AuCu2GeTe4 [I-42m], neutral Ge interstitial, 32-atom cell | DFT (LDA) | DOS within ~0.4 eV of EF 0.307 states/eV per atom
hexagonal InGaS3 [P61] | MS0 | theoretical largest eigenvalue gap in the neighborhood of the Fermi level 2.735 eV | theoretical energy separation between the highest filled and lowest empty states 2.735 eV; vs expt.: band gap 2.73 eV (imaging spectroscopic ellipsometry)
cubic RbVN2 [Fd-3m], P substituting for N (P_{N}), 1/16 substitution | hybrid DFT (HSE06) | theoretical largest eigenvalue gap in the neighborhood of the Fermi level 0.880 eV | theoretical energy separation between the highest filled and lowest empty states 0.880 eV
tetragonal Mg2PdBi [P4/mmm], Li substituting for Mg (Li_{Mg}), 1/16 substitution | hybrid DFT (HSE06) | DOS within ~0.4 eV of EF 0.297 states/eV per atom
Bi2Sb2Ga2Te9, Ge substituting for Sb (Ge_{Sb}) in a sheet, 1/4 substitution | DFT (r2SCAN) | theoretical largest eigenvalue gap in the neighborhood of the Fermi level 0.702 eV | theoretical energy separation between the highest filled and lowest empty states 0.000 eV
tetragonal Nb2Pt9Au [P4/mmm], neutral antisite Pt on the Nb sublattice (Pt_{Nb}), 24-atom simulation cell | TM | DOS within ~0.4 eV of EF 0.856 states/eV per atom
triclinic Ba2Ag2Se3 [P-1], neutral vacancy on the Ag sublattice (V_{Ag}) (site 2 of 2), 28-atom simulation cell | hybrid DFT (HSE06) | theoretical largest eigenvalue gap in the neighborhood of the Fermi level 2.144 eV | theoretical energy separation between the highest filled and lowest empty states 0.000 eV
monoclinic Ga4AlAs3Sb2 [Cm] | MACE-MPA-0+D3(BJ) (machine-learned potential) | average volume per atom 25.0 A^3/atom
trigonal Na2ThF6(10-10) surface [P321], 5.2 Å thick layer | OFR2 (remark: doubtful: it includes the strain energy of another functional's geometry) | specific surface energy 0.37 J m⁻²
InPbClI2, Te substituting for I in a sheet, 25% Te | DFT-PBEsol (remark: doubtful) | work function Φ 4.76 eV
AlB2-type ScB2 [P6/mmm], N substituting for B, 1 in 16 | hybrid DFT (HSE06) | substitutional energy 1.00 eV
monoclinic AgCu2O4 [C2/c], Cd substituting for Cu (Cd_{Cu}), 1/8 substitution | PET-OMAD-S (machine-learned potential) | substitutional energy 0.34 eV
GeAs2Te4 [R-3m], Mn substituting for Te (3-fold site), 1 in 16 | r2SCAN+rVV10 (remark: doubtful: the moment doesn't fit the electron count, so bands are partly filled on this k-mesh) | theoretical energy separation between the highest filled and lowest empty states 0.000 eV
cubic MgGa2 [Fd-3m], neutral vacancy on the Ga sublattice (V_{Ga}), supercell size: 48 atoms, chemical potential limit: Ga-rich | DFT (r2SCAN) (remark: doubtful) | E_form -0.33 eV
orthorhombic Ti3Pt2NiGe3 [Imm2], Al substituting for Ge (Al_{Ge}) (next to 2 Ni, 2 Pt and 6 Ti), 1/12 substitution | hybrid DFT (HSE06) (remark: doubtful: it includes the strain energy of another functional's geometry) | substitutional energy 0.97 eV
hexagonal Hf3IrAl3Si2 [P-62m] | DFT-PBEsol (remark: without LO-TO splitting) | highest-frequency Γ mode without LO–TO splitting 411 cm-1